DFT results

Within r2SCAN+rVV10, Cs2Cu3Au3S4 (No. 164) is found to have an atomic volume of 27 Å3/atom.
Experimentally, La2TiO5 (Pnma) has a volume of 15.46 Å³/atom (293 K, diffraction). orthorhombic La2TiO5 was studied in HSE06 hybrid DFT, where its atomic volume equals 15 Å3/atom.
Within r2SCAN+rVV10, Cs6C32Te9 (No. 44) is found to have an atomic volume of 21 Å3/atom.
Within r2SCAN+rVV10, Hf2RuTe2 (I4/mmm) is found to have an atomic volume of 23 Å3/atom.
CaAu(BF4)F6 (No. 143) was studied in r2SCAN+rVV10, where its atomic volume equals 15 Å3/atom.
Ti2BC (No. 47) (no spin) was studied in r2SCAN meta-GGA, where its atomic volume equals 11 Å3/atom.
Within r2SCAN meta-GGA, ScV3O9 (C2/c) is found to have an atomic volume of 16 Å3/atom.
YNi3P3 (I4/mmm) was studied in GGA-PBEsol, where its atomic volume equals 14 Å3/atom.